r2SCAN+U gives monoclinic O9 V3 Zr1 (Cc) a largest local moment of 0.70 μB, a magnetisation μ_0M of 0.00 T and an energy gain of the FM state over the most stable alternative spin configuration of -1 meV per magnetic atom.
r2SCAN meta-GGA gives the hexagonal Ga2 Ni3 Tm1 (10-10) surface (P6/mmm) (no spin) a γ_surf of 1.87 J/m^2.
r2SCAN meta-GGA predicts that LiCu3W4O16 (P1) has a formation energy per atom of -1.87 eV/atom.
r2SCAN meta-GGA gives tetragonal Al4 Ni1 Zn1 (I4/mcm) a formation energy per atom of -0.25 eV/atom.
r2SCAN+U gives triclinic Cr7 Nd8 O24 Ru1 (P-1) (remark: 4f moments left out) a magnetic moment per atom of 0.05 Bohr magnetons per atom.
r2SCAN meta-GGA gives rhombohedral Ge1 Sc2 Te4 (R-3m) a r2SCAN high-frequency relative permittivity of 13.49.
r2SCAN meta-GGA gives the monoclinic In1 N1 Ti4 (20-1) surface (C2/m) a vacuum work function of 4.25 eV.
r2SCAN meta-GGA gives tetragonal Ba5 O1 S4 (I4) a formation energy per atom of -2.43 eV/atom.
r2SCAN meta-GGA predicts that cubic Laves phase HfW2 (remark: +0.08 eV on another face) has a r2SCAN adsorption energy difference (H2O minus NH3) of 0.438 eV.
r2SCAN meta-GGA predicts that rhombohedral Al2 B2 Ba1 O7 (R32) has a cell volume per atom of 14.9 A^3/atom.
r2SCAN meta-GGA gives anti-Th3P4-type Nd4Bi3 a modulus of rigidity (G) of 29 GPa and a modulus of elasticity of 74 GPa.
HSE06 hybrid DFT gives orthorhombic Ba1 Mn2 O4 (Pbcm) a calculated minimum direct band gap of 4.02 eV.
r2SCAN meta-GGA predicts that the (120) surface of Yb4Ni2C5 (Pmm2) has a vacuum work function of 2.80 eV.
r2SCAN meta-GGA predicts that the (10-3) surface of Sc6GeS3 (P21/m) has a γ_surf of 1.13 J/m^2.
HSEsol predicts that triclinic Cd3 Hg1 Te12 Zn8 (P1) has a calculated E_gap of 1.77 eV.
r2SCAN meta-GGA predicts that Cu4O(PO4)2 (P-1) has a cell volume per atom of 11.3 A^3/atom. In experiments on it, the volume is 11.25 Å³/atom (diffraction).